Simulation summary

According to PBEsol, HfNb2WP4 (space group Pmm2, no. 25) (remark: without LO-TO splitting) has a highest zone-center phonon of 411 cm-1. At the OFR2 level, Sc4TeSe5 (space group C2, no. 5) (remark: doubtful) shows an electron effective mass of 1.24 m_e. According to SCAN, LaNi2P2 (space group I4/mmm, no. 139) (at 2.5 GPa) has a volume of 15.0 Å³/atom. Experimentally, LaNi2P2 (I4/mmm) at ambient pressure has a volume of 15.47 Å³/atom (diffraction). According to BEEF-vdW, CaAs2S4 (space group R-3m, no. 166) has a volume of 22.8 Å³/atom. At the PBEsol level, Ca2HfS4 (space group I4/mmm, no. 139) (remark: without LO-TO splitting) shows a highest zone-center phonon of 418 cm-1. At the LDA level, BaRhIrSn2 (space group I-4m2, no. 119) shows a density of states within about 0.2 eV of the Fermi level of 0.408 states/eV per atom. At the PBEsol level, MgMnPt2 (space group Pmmm) (+2.25% uniaxial strain along [110]) (remark: doubtful) shows an energy relative to the unstrained cell of 2.987 meV/atom. According to PBEsol+D3(BJ), AuCuAl2Se4 (space group I-4, no. 82) has a volume of 22.0 Å³/atom. According to r2SCAN+D3(BJ), Na5CuO4 (space group C2/m, no. 12) has an electron effective mass of 1.43 m_e. According to PBEsol, K2Tl2Se3S (space group Fmm2, no. 42) has a longitudinal speed of sound in a polycrystal of 2.597 km/s, a transverse speed of sound in a polycrystal of 1.462 km/s and an elastic Debye temperature of 160.0 K. According to rev-vdW-DF2, ZrWAg (space group P4/nmm) has a formation energy of -0.03 eV/atom. At the PET-OMat-S (machine-learned potential) level, RuCo5 (space group P-62m) shows a formation energy of 0.09 eV/atom. According to PET-MAD-S 1.6 (machine-learned potential), NbVN2 (space group P-6, no. 174) has a volume of 9.8 Å³/atom. At the HSE06 level, Ca4BiSe2I (space group I4/mmm, no. 139) (on the lattice of Ca4BiTe2I) shows a calculated band gap of 2.08 eV. At the LAK level, Sr2CdO3 (space group P-3m1, no. 164) shows a formation energy of -2.47 eV/atom. At the PET-MAD-S 1.6 (machine-learned potential) level, KNa2Sb (space group Fm-3m, no. 225) (-1.6% biaxial strain in the (001) plane) shows a mean lattice thermal conductivity at 300 K of 1.754 W/(m K), a lattice thermal conductivity across the c axis at 300 K of 1.782 W/(m K), a lattice thermal conductivity along the c axis at 300 K of 1.698 W/(m K) and a mean lattice thermal conductivity at 300 K with a single isotope of each element of 1.758 W/(m K). At the HSE06 level, Al4Sb3As (space group Pm-3m, no. 221) shows a bulk modulus of 73 GPa. According to PET-OMAD-S (machine-learned potential), B5N3AsP (space group Amm2, no. 38) has a shear modulus (Hill average) of 58.79 GPa, a Young's modulus (Hill average) of 155.3 GPa, a highest zone-centre vibration of the computed cell of 1431 cm⁻¹, a Poisson's ratio (Hill average) of 0.321, a longitudinal speed of sound in a polycrystal of 8.354 km/s and a transverse speed of sound in a polycrystal of 4.291 km/s. According to PET-OMat-S (machine-learned potential), MgSe2 (space group R-3m, no. 166) (+2.4% biaxial strain in the (0001) plane) has a lowest optical phonon at the zone centre (negative if imaginary) of 79.20 cm⁻¹. At the PET-OMAD-S (machine-learned potential) level, ScAl2N3 (space group Imm2, no. 44) shows a formation energy of -1.50 eV/atom. At the r2SCAN level, Y3RuNi2 (space group P4/mmm, no. 123) shows a formation energy of -0.36 eV/atom. According to HSE06, BeCdSi2As4 (space group I-4, no. 82) (-0.75% uniaxial strain along [001]) has a calculated band gap of 1.81 eV. According to PBEsol, KBaV2O6 (space group Fm-3m, no. 225) has a lowest optical phonon at the zone centre (negative if imaginary) of -147.1 cm⁻¹. At the B1WC level, GeSi3 (space group P3m1, no. 156) (at 8 GPa) shows a calculated band gap of 0.93 eV. According to PBEsol, In3RhGa2 (space group Immm, no. 71) has a volume of 19.7 Å³/atom. At the AM05 level, HgIn2Te2Se2 (space group P2, no. 3) shows a formation energy of -0.36 eV/atom. According to HSE06, WCo (space group Pmma, no. 51) has a lowest optical phonon at the zone centre (negative if imaginary) of 58.35 cm⁻¹. According to r2SCAN, LiIn2PS2 (space group I-4m2, no. 119) has an electron effective mass of 0.18 m_e. At the M08-HX level, In4GaAl3As8 (space group P-4m2) shows a calculated smallest direct gap of 3.698 eV. At the HSE06+D3 level, SiSe2 (space group P21/c, no. 14) shows a density of 3.715 g/cm³, a mean distance to the nearest neighbour of 2.272 Å, a lattice constant a of 6.671 Å, a lattice constant b of 8.284 Å, a lattice constant c of 6.184 Å and a β of the conventional cell of 103.3 °. Experimentally, SiSe2 (Ibam) has a density of 3.65 g/cm³. At the HSE06 level, Na3VS3Se (space group R3m) shows a formation energy of -1.11 eV/atom. At the HSE12s level, SrMgCu2Cd2 (space group P-3m1) shows a volume of 23.0 Å³/atom.